First-principles data

According to PBE+D3(BJ), ordered InSe0.5S0.5 (space group P3m1) (P = 3 GPa) (remark: without LO-TO splitting) has a top zone-centre optical mode of 293 cm-1.

According to DFT (PBE), SiCO4 (space group P4/nbm) (remark: without LO-TO splitting) has a top zone-centre optical mode of 1063 cm-1.

At the DFT (PBEsol) level, CdHgS2 (space group P-4m2) (+2% uniaxial strain along [110]) (remark: without LO-TO splitting) shows a top zone-centre optical mode of 276 cm-1.

At the DFT (PBE) level, NiAs-type barium monoxide ((0001) plane strained biaxially by -0.5%) (remark: without LO-TO splitting) shows a top zone-centre optical mode of 415 cm-1. Experiment gives unstrained BaO (Fm-3m) a highest zone-centre phonon of 146 cm⁻¹ (infrared TO mode).

According to DFT (PBEsol), Cd3ZnS3Se (space group R3m) ((10-10) plane strained biaxially by +0.8%) (remark: without LO-TO splitting) has a top zone-centre optical mode of 284 cm-1.

According to DFT (PBE), FePtNi6 (space group Fm-3m) (remark: without LO-TO splitting) has a top zone-centre optical mode of 280 cm-1.

According to DFT (PBEsol), antifluorite lithia ((111) plane strained biaxially by +0.8%) (remark: without LO-TO splitting) has a top zone-centre optical mode of 534 cm-1. As measured, unstrained Li2O (antifluorite, Fm-3m) has a highest zone-centre phonon of 520 cm⁻¹ (powder, Raman spectroscopy).

According to DFT (PBEsol), alpha-germanium monotelluride ((11-20) plane strained biaxially by -1%) (remark: without LO-TO splitting) has a top zone-centre optical mode of 119 cm-1. Experimentally, unstrained GeTe (rhombohedral, R3m) has a highest zone-centre phonon of 122 cm⁻¹ (A1 mode, Raman).

According to DFT (PBEsol), Ruddlesden-Popper barium orthostannate ((110) plane strained biaxially by +3%) (remark: without LO-TO splitting) has a top zone-centre optical mode of 594 cm-1.

At the Stillinger-Weber (force field) level, a nanosheet of ordered Mo0.5W0.5Te2 (-1.5% in-plane biaxial strain) (remark: without LO-TO splitting) shows a top zone-centre optical mode of 315 cm-1.

According to DFT-LDA, 1T-titanium(IV) sulfide (+2% biaxial strain in (0001), no Poisson relaxation) (remark: without LO-TO splitting) has a top zone-centre optical mode of 368 cm-1.

According to r2SCAN+D3(BJ)-ATM, ZrSn3S8 (space group R-3m) (-0.8% uniaxial strain along [0001]) (remark: without LO-TO splitting) has a top zone-centre optical mode of 339 cm-1.

At the PET-OMAD-S (machine-learned potential) level, a nanosheet of ScSbSeTe2 (remark: without LO-TO splitting) shows a top zone-centre optical mode of 244 cm-1.

At the PET-MAD-S 1.6 (machine-learned potential) level, KBiO2 (space group R-3m) (P = 5 GPa) (remark: without LO-TO splitting) shows a top zone-centre optical mode of 433 cm-1.

According to PET-MAD-S 1.6 (machine-learned potential), rock-salt tin monotelluride (space group Fm-3m) ((110) plane strained biaxially by -1%) (remark: without LO-TO splitting) has a top zone-centre optical mode of 30 cm-1. When unstrained SnTe (rock salt, Fm-3m) is measured, the zone-centre TO phonon is 3.2 meV (4 K).

According to DFT (PBE), BaMgS2 (space group R-3m) (remark: doubtful; without LO-TO splitting) has a top zone-centre optical mode of 311 cm-1.